{"formula": "orthorhombic perovskite BaO3Ti", "case": "biaxial ε∥ = +2%, (100) plane", "xc": "PET-OMAD-S (machine-learned potential)", "volume [A^3/atom]": 13.1, "observed": "unstrained BaO3Ti (Amm2): volume 12.85 Å³/atom (diffraction)"}
{"formula": "sodium tantalum niobium oxide Na2TaNbO6", "sg": "No. 146", "case": "under 4 GPa pressure", "xc": "DFT (r2SCAN)", "theoretical bandgap energy [eV]": 3.34}
{"formula": "O5PTa", "sg": "No. 15", "case": "biaxial ε∥ = -2.4%, (100) plane", "xc": "DFT (r2SCAN)", "theoretical bandgap energy [eV]": 4.21}
{"formula": "wurtzite BP", "xc": "PET-OMAD-S (machine-learned potential)", "Hill shear modulus [GPa]": 137.6, "VRH-averaged elastic modulus E [GPa]": 321.9, "elastic stiffness coefficient c11 [GPa]": 359.8, "elastic stiffness coefficient c12 [GPa]": 80.85, "elastic stiffness coefficient c13 [GPa]": 42.24, "elastic stiffness coefficient c33 [GPa]": 412.0, "observed": "BP (F-43m): shear modulus 136 GPa, Young's modulus 324 GPa"}
{"formula": "B33 CuZr", "xc": "DFT (PBEsol)", "density of electronic states g(E) within roughly 0.2 eV on either side of the Fermi level [states/eV per atom]": 0.927, "energy per atom referenced to the CsCl-type structure [meV per atom]": -26.74}
{"formula": "hcp Li", "sg": "P63/mmc", "xc": "DFT (PBEsol)", "compression modulus [GPa]": 14, "observed": "Li (Im-3m): bulk modulus 11.6 GPa (isothermal)"}
{"formula": "In3Al4P3As4", "sg": "R3m", "case": "at 4.5 GPa", "xc": "GFN1-xTB (tight binding)", "volume [A^3/atom]": 22.1}
{"formula": "zirconium vanadium palladium silicide ZrVPd2Si4", "sg": "No. 123", "xc": "DFT (PBEsol)", "volume [A^3/atom]": 14.2}